First-principles data

Within r²SCAN+D3(BJ), 1T-HfS2 (P-3m1) (applied [1-100]–[11-20] shear of +3%) (remark: doubtful) is found to have a c-axis phonon thermal conductivity κ_ph at T = 300 K of 2.899 W m-1 K-1.
Within r²SCAN, rhombohedral bismuth gallium oxide (BiGaO3) (R3c) (remark: doubtful) is found to have a c-axis phonon thermal conductivity κ_ph at T = 300 K of 4.681 W m-1 K-1.
HfTi2SiC4 (P3m1) was studied in r²SCAN (remark: doubtful), where its c-axis phonon thermal conductivity κ_ph at T = 300 K equals 9.847 W m-1 K-1.
Within GGA-PBEsol, rhombohedral Ga2Al3P2Sb3 (R3m) (remark: doubtful) is found to have a c-axis phonon thermal conductivity κ_ph at T = 300 K of 13.12 W m-1 K-1.
MgCN2 (R-3m) (-1% uniaxial strain along [11-20]) was studied in r²SCAN (remark: doubtful), where its c-axis phonon thermal conductivity κ_ph at T = 300 K equals 31.23 W m-1 K-1.
trigonal magnesium cadmium phosphide (Mg2CdP2) (P3m1) was studied in r²SCAN (remark: doubtful: two programs disagree under PBEsol), where its c-axis phonon thermal conductivity κ_ph at T = 300 K equals 1.473 W m-1 K-1.
Within r²SCAN+D3(BJ), rhombohedral magnesium bromide (MgBr2) (R-3m) (remark: doubtful) is found to have a c-axis phonon thermal conductivity κ_ph at T = 300 K of 0.851 W m-1 K-1.
Within GGA-PBEsol, tetragonal GeSi2 (I4_1/amd) (under uniaxial strain of +1% in the [100] direction) (remark: doubtful: two programs disagree under PBEsol) is found to have a c-axis phonon thermal conductivity κ_ph at T = 300 K of 40.35 W m-1 K-1.
Within r²SCAN+D3(BJ), 2H-WS2 (under uniaxial strain of +2.25% in the [11-20] direction) (remark: doubtful: two programs disagree under rev-vdW-DF2) is found to have a c-axis phonon thermal conductivity κ_ph at T = 300 K of 3.497 W m-1 K-1. Experiment gives unstrained WS2 (P63/mmc) a thermal conductivity of 2.9 W/(m K) (along c, 295 K, frequency-domain thermoreflectance).
hexagonal GeSiC2 (P-6m2) was studied in rev-vdW-DF2 (remark: doubtful: two programs disagree under rev-vdW-DF2), where its c-axis phonon thermal conductivity κ_ph at T = 300 K equals 2.030 W m-1 K-1.
tetragonal hafnium tin oxide (HfSnO4) (I-4m2) was studied in GGA-PBEsol (remark: doubtful: two programs disagree under PBEsol), where its c-axis phonon thermal conductivity κ_ph at T = 300 K equals 10.45 W m-1 K-1.
Within GGA-PBEsol, Mg3N2 (P63/mmc) (+2% biaxial strain in the (0001) plane) (remark: doubtful) is found to have a c-axis phonon thermal conductivity κ_ph at T = 300 K of 10.92 W m-1 K-1.